Simulation summary

Formula; Symmetry; Case; Theory; Remark; Result; experiment
ScW7Mo24; Fm-3m; -; r²SCAN; -; bulk modulus 272 GPa; -
ZrIn; P4/mmm; -; RPA on RPBE's orbitals, for r2SCAN's lowest face; -; surface energy by the RPA 1.49 J/m²; -
Pd7Se4; P21212; -; r²SCAN; with most of the surface rearranged; "elongation of the equilibrium shape 1.08; flatness of the equilibrium shape 1.1; share of the equilibrium shape on its main form of face 38 %; mean surface energy of the equilibrium shape 0.80 J/m²; formation energy of a 5 nm particle -0.189 eV per atom; sphericity of the equilibrium shape 0.94"; -
epsilon-InSe; -; -; DD-RSH-CAM with spin-orbit coupling; -; calculated band gap 1.44 eV; band gap = 1.31 eV (4 K, near-band-edge photoluminescence peak)
Er2Ti2O7 pyrochlore; -; -; HSE06; 4f moments left out; magnetic moment 0.00 μB per atom; -
NiRhP(101); P4/nmm; nonmagnetic calculation; r²SCAN; -; surface energy 1.82 J/m²; -
Bi4B6O15; C2/c; (001) surface; r²SCAN; -; surface energy 0.37 J/m²; -
Ti8C3N2(01-12); R-3m; -; r²SCAN; on the Ti2C side of (01−12), next to Ti; energy of H2O's fragments side by side in r2SCAN -3.52 eV; -
Sc3SnC; Pm-3m; -; r²SCAN; -; bulk modulus 108 GPa; -
CuNbO3F; P-1; -; HSE06; -; calculated band gap 4.03 eV; -
Li2PbGeO4; I-42m; start: r²SCAN; G0W0@r2SCAN; -; "least direct gap by G0W0 from r2SCAN 5.04 eV; excess of the least direct gap over the band gap by G0W0 from r2SCAN 0.47 eV"; -
CaY2O2; I4/mmm; -; RPA on RPBE's orbitals, for r2SCAN+rVV10's lowest face; -; surface energy by the RPA 0.74 J/m²; -